Within PET-OMat-S (machine-learned potential), BaMgTe2O7 (Ama2, #40) is found to have a volume of 14.8 Å^3/atom. Experiment gives BaMgTe2O7 (Ama2) a volume of 14.04 Å³/atom (296 K, diffraction).

Within r2SCAN, orthorhombic ZnSiN2 (+2.4% biaxial strain in the (010) plane, other dimensions held) is found to have an elastic strain energy of 17.95 meV per atom and a half-trace of the in-plane stress tensor (compression negative) of 11.37 GPa.

Fe2Co2Pd intermetallic (I4mm, #107) was studied in rSCAN, where its magnetization M equals 1.92 μB per atom.

Within LDA, Y2TaNbO8 (yttrium tantalum niobium oxide) (P2, #3) (at 8 GPa) is found to have a volume of 11.2 Å^3/atom.

TaW3O8 (Pmmm) (-1.5% biaxial strain in the (100) plane) was studied in revTPSS, where its density of states within about 0.4 eV of the Fermi energy equals 0.407 states/eV per atom.

SbTe (P63/mmc, #194) (started as NiAs type) was studied in LDA (VWN), where its density of states within about 0.2 eV of the Fermi energy equals 0.537 states/eV per atom and its mean Fermi speed equals 9.121 10⁵ m/s.

Within LDA, wurtzite ZnO (P63mc) (+2.4% uniaxial strain along [0001]) is found to have an elastic strain energy of 2.942 meV per atom and a σ_uniaxial (tensile > 0) of 3.615 GPa.

Within PBEsol, InGaAlSb3 (indium gallium aluminum antimonide) (P3m1, #156) is found to have a bulk modulus B of 43 GPa.

Within LDA, LaFe3Si2 (lanthanum iron silicide) (P6/mmm, #191) (spins alternating (0001) planes) (remark: doubtful: it includes the strain energy of another functional's geometry) is found to have an E − E_FM (reference started ferromagnetic) of -0.35 meV per Fe atom.

Within LDA, AgCuAl intermetallic (P3m1, #156) (at 9 GPa) is found to have a density of states within about 0.2 eV of the Fermi energy of 0.283 states/eV per atom and a mean Fermi speed of 9.271 10⁵ m/s.

Within PET-OMAD-S (machine-learned potential), NbWMo5 intermetallic (Fmm2, #42) is found to have a bulk modulus B of 247 GPa.

tetragonal MgH2 was studied in PBEsol+D3(BJ)-ATM, where its calculated band gap E_g equals 3.49 eV.

Within PBEsol, Y4Sb2Se3 (P-43m, #215) is found to have a volume of 34.8 Å^3/atom.

Within HSE06@PBE, Zn2Ga2O5 (zinc gallium oxide) (P63/mmc, #194) is found to have a calculated minimum direct band gap of 3.019 eV.

δ-MoC was studied in PBE, where its density of states within about 0.2 eV of the Fermi energy equals 0.657 states/eV per atom and its mean Fermi speed equals 5.663 10⁵ m/s.

Fe6CoPd intermetallic (Amm2, #38) (+0.75% shear strain between [100] and [010]) was studied in EAM (force field), where its elastic strain energy equals 0.244 meV per atom and its τ_shear equals 0.873 GPa.

Sr2TiPbO6 (strontium titanium lead oxide) (P4/mmm, #123) was studied in MACE-MPA-0 (machine-learned potential), where its Hill-averaged shear modulus G_H equals 73.83 GPa, its E_VRH equals 186.4 GPa, its second-order elastic constant C11 equals 250.9 GPa, its second-order elastic constant C12 equals 70.74 GPa, its second-order elastic constant C13 equals 70.17 GPa and its second-order elastic constant C33 equals 254.8 GPa.

Within r²SCAN+D3(BJ), In4Se3S (R3m, #160) is found to have a calculated band gap E_g of 0.62 eV.

Within PBE+U, Gd3MnB7 (gadolinium manganese boride) (Cmcm, #63) is found to have a maximum spin magnetic moment on a single atom of 6.980 μB.

HfCoB2 (hafnium cobalt boride) (I-4m2, #119) was studied in SevenNet-l3i5 (machine-learned potential) (remark: doubtful: it relaxed to a cell whose proportions differ from the given one's by over 8%), where its Hill-averaged shear modulus G_H equals 91.08 GPa, its E_VRH equals 242.9 GPa, its second-order elastic constant C11 equals 395.2 GPa, its second-order elastic constant C12 equals 155.0 GPa, its second-order elastic constant C13 equals 182.0 GPa and its second-order elastic constant C33 equals 356.1 GPa.

Within SevenNet-0 (machine-learned potential), ScMn2AlAs (scandium manganese aluminum arsenide) (I4mm, #107) is found to have a lowest Γ-point phonon frequency excluding acoustic modes (imaginary reported as negative) of 77.18 cm-1.

Within LDA, TlGeI3 (R3m) is found to have a directionally averaged hole effective mass (harmonic mean) of 0.244 mₑ.

Within PBEsol, a sheet of CdNi2Br6 (-2% uniaxial strain in its plane, at right angles to a shortest lattice vector) is found to have a maximum spin magnetic moment on a single atom of 1.338 μB, an elastic strain energy of 2.213 meV per atom and a uniaxial stress as force per unit width (positive for tension) of -0.806 N/m.

Within PBEsol+U, GdPt4In (F-43m) (+1.5% biaxial strain in the (001) plane) is found to have a calculated band gap E_g of 0.00 eV.